La2AgAs2O (C2/m) by BLYP (remark: doubtful: the gap is so narrow that the bands may be crossed or inverted) → theoretical band gap 0.14 eV
LaN2OTa (Fmmm), started as Fmmm by r2SCAN → ΔEf -2.25 eV per atom
ZnBr2, sheet by MACE-MPA-0 (machine-learned potential) → in-plane ⟨Y2D⟩ 17.80 N/m
Al2C6Cl10N2S4 (P-1), at 4.5 GPa by r2SCAN+rVV10 (remark: doubtful: the cell isn't fully relaxed) → electron band mass 1.66 mₑ
bismuth oxyselenide (I4/mmm), +0.75% uniaxial strain along [100] by PBEsol+D3(BJ) → direction-averaged hole mass mh (harmonic mean) 0.464 mₑ [measured: unstrained Bi2O2Se (I4/mmm): hole mass = 2.41 m_e (single crystal, longitudinal, ARPES)]
NaLiVF6 (P312) by PBEsol → cell volume per atom 11.3 Å³/atom
Ga3Al4P6As (R3m), +3.6% biaxial strain in the (0001) plane by HSE06 → cell volume per atom 21.8 Å³/atom
HfK2Li2Te4 (C2/m) by rev-vdW-DF2 → theoretical band gap 0.47 eV